Simulation summary

GaHfN2 in P3m1 | r²SCAN+rVV10 | bulk modulus B: 189 GPa
frohbergite (FeTe2), temperature: 300 | Boltzmann equation in r²SCAN | average κL (r2SCAN, 300 K): 18.41 W/(m K) | lowest directional κL at 300 K (r2SCAN, phonon BTE): 17.49 W/(m K) | anisotropy factor κ_lat(max)/κ_lat(min) at T = 300 K from the BTE with the r2SCAN meta-GGA: 1.11 | mean fractional phonon linewidth at T = 300 K from r²SCAN Boltzmann transport calculations: 0.40 % | wave-like tunneling fraction of the lattice thermal conductivity at 300 K from the Boltzmann transport equation with r2SCAN: 0.00 %; vs measured: thermal conductivity = 3.36 W/(m K) (polycrystal, 300 K, measured total)
MgMo2CN2 in P6_3/mmc | DFT-PBEsol | D_calc: 7.26 g/cm³ | ΔE vs. competing phases: 7 meV per atom | density of states at the Fermi energy: 0.12 per eV per atom
half-Heusler MgCuSb | r²SCAN+rVV10 | calculated electronic band gap: 0.00 eV
pyr-FeF3 | r²SCAN+U | shear elastic modulus: 38 GPa | tensile modulus: 95 GPa
Ca7Ti6Nb2O24 in R32 | r²SCAN+rVV10 | formation energy: -3.39 eV per atom
Cs4GaAlBi4 in Pnma, (011)-oriented surface | DFT-r2SCAN | surface energy σ: 0.16 J/m2
Be2Al3BS8 in P-4 | DFT-r2SCAN | formation energy: -1.07 eV per atom
LiVCl6 in R-3 | DFT-r2SCAN | ion-clamped dielectric constant (r²SCAN): 7.08
ZrPdSb in Pnma | r²SCAN, from the Fermi surface | ⟨ħω_p⟩: 2.49 eV
Te4S in P3_221, (11-21)-oriented surface | r²SCAN+rVV10 | surface energy σ: 0.29 J/m2
Sc2CuZn in Fm-3m | r²SCAN+rVV10 | volume per atom: 17.5 Å3/atom